zincblende GaP was studied in PET-OMat-S+D3(BJ) (machine-learned potential), where its cell volume per atom equals 20 Å^3/atom. Experimentally, it has a volume of 20.24 Å³/atom (diffraction). tetragonal HgPbSTe (P4/mmm) (at 1.5 GPa) was studied in DFT-r2SCAN, where its theoretical bandgap equals 0.0 eV. A two-dimensional crystal of PbSe was studied in DFT-PBE, where its softest optical mode frequency at q = 0 (negative if unstable) equals 32.59 cm-1. hexagonal Zr4Al3C6 (P6_3/mmc) (-1.5% uniaxial strain along [0001]) was studied in DFT-r2SCAN, where its cell volume per atom equals 12 Å^3/atom.